| compound | space group | system | experimental value | functional | result |
|---|---|---|---|---|---|
| HfTe2 | P-3m1 | -2% biaxial strain in the (0001) plane | - | rev-vdW-DF2 | calculated VBM–CBM gap 0.00 eV |
| tetragonal copper silver aluminum selenide CuAgAl<sub>2</sub>Se<sub>4</sub> | #82 | +1% isotropic strain within the (001) plane | - | PBEsol+D3(BJ) | calculated VBM–CBM gap 0.85 eV |
| cubic yttrium fluoride YF<sub>3</sub> | #221 | - | YF3 (Pnma): volume 11.96 Å³/atom (diffraction) | r²SCAN+SOC | average volume per atom 20.6 Å³ per atom |
| TaNbCo4 | F-43m | -2.4% uniaxial strain along [001], other dimensions held | - | GGA-PBE | density of states within about 0.2 eV of the Fermi energy 1.505 states/eV per atom; spin polarization near E<sub>F</sub> -9.33 %; highest spin moment of any atom 0.202 μ_B; strain energy per atom 9.428 meV per atom; axial stress under uniaxial loading (tensile positive) -9.679 GPa |
| monoclinic niobium molybdenum chromium nitride NbMo<sub>2</sub>CrN<sub>4</sub> | #10 | - | - | AM05 | magnetic moment per atom 0.00 μB per atom |
| orthorhombic RuGeO<sub>4</sub> | #65 | - | - | SevenNet-l3i5 (machine-learned potential) | bulk modulus K 224 GPa |
| anti-CdCl2-type Cs<sub>2</sub>O | - | -1.5% isotropic strain within the (0001) plane | unstrained Cs2O (R-3m): smallest direct gap 2.2 eV (powder, 4.2 K, optical absorption) | HSE06@PBE | calculated lowest direct bandgap 2.945 eV |
| monoclinic intermetallic W<sub>4</sub>Mo<sub>2</sub>Ir<sub>3</sub>Ag<sub>3</sub> | #6 | -3% isotropic strain within the (001) plane | - | GGA-PBEsol | density of states within about 0.4 eV of the Fermi energy 0.618 states/eV per atom; strain energy per atom 45.76 meV per atom; mean in-plane stress σ<sub>∥</sub> (positive = tensile) -15.76 GPa |